cubic NbRu₂Al (No. 225) / PET-OMat-S (machine-learned potential) / formation energy per atom: -0.62 eV/atom
monoclinic WMoS₂Se₂ (No. 6) / MACE-MPA-0+D3(BJ) (machine-learned potential) / formation energy per atom: -0.80 eV/atom
orthorhombic Ca₈Bi₃SbO₂ (No. 38) / PBE / formation energy per atom: -1.55 eV/atom
monoclinic In₆Ga₂Te₃Se₅ (No. 6) / MACE-MPA-0+D3(BJ) (machine-learned potential) / formation energy per atom: -0.41 eV/atom
cubic In₃GaSb₄ (No. 215) / PBE / formation energy per atom: -0.12 eV/atom
Ga7As2P2Sb3 (P1) / PBEsol (remark: doubtful: it includes the strain energy of another functional's geometry) / formation energy per atom: -0.22 eV/atom
rhombohedral CdMgAlGa₃O₈ (No. 160) / SevenNet-0 (machine-learned potential) / formation energy per atom: -2.11 eV/atom
δ-AuSn / PBEsol (remark: doubtful: it includes the strain energy of another functional's geometry) / formation energy per atom: -0.20 eV/atom; vs experiment: formation enthalpy -30.5 kJ/mol (at 273 K, by metal solution calorimetry)